CsCl-type AgMg, 5 GPa; PBEsol; average volume per atom: 16.7 Å^3/atom; vs measured: AgMg (Pm-3m) at ambient pressure: volume 18.16 Å³/atom (diffraction)
zinc-blende gallium(III) arsenide in F$\bar{4}$3m; PBE; average volume per atom: 23.8 Å^3/atom; vs measured: volume 22.59 Å³/atom (diffraction)
B3 aluminum arsenide; PET-OMat-S (machine-learned potential); average volume per atom: 23.6 Å^3/atom; vs measured: volume 22.67 Å³/atom (diffraction)
PbBaSe$_2$ in P4/mmm; PET-OMAD-S (machine-learned potential); average volume per atom: 32.1 Å^3/atom
In$_4$SbN$_3$ in P$\bar{4}$3m; PET-OMAD-S (machine-learned potential); average volume per atom: 19.4 Å^3/atom
Ti$_3$HfN$_4$ in Pm$\bar{3}$m; PET-OMAD-S (machine-learned potential); average volume per atom: 9.9 Å^3/atom
Pd$_3$Mg in I4/mmm; PBEsol; average volume per atom: 15.0 Å^3/atom
zinc-blende ZnTe, -3.6% (001) biaxial strain; PET-MAD-S 1.6+D3(BJ) (machine-learned potential); average volume per atom: 27.0 Å^3/atom; vs measured: unstrained ZnTe (F-43m): volume 28.08 Å³/atom (diffraction)
hcp Cd in P63/mmc, at 3 GPa; LDA; average volume per atom: 19.5 Å^3/atom; vs measured: Cd (P63/mmc) at ambient pressure: volume 21.59 Å³/atom (diffraction)
AlPdLi$_2$ in F$\bar{4}$3m; r2SCAN; average volume per atom: 13.9 Å^3/atom; vs measured: volume 13.72 Å³/atom (diffraction)
B3 zinc(II) oxide, +1.2% strain applied along the [110] axis; PET-MAD-S 1.6 (machine-learned potential); average volume per atom: 11.8 Å^3/atom; vs measured: unstrained ZnO (P63mc): volume 11.90 Å³/atom (293 K, diffraction)
beta′-AlNi$_2$Ti; RPBE; average volume per atom: 13.0 Å^3/atom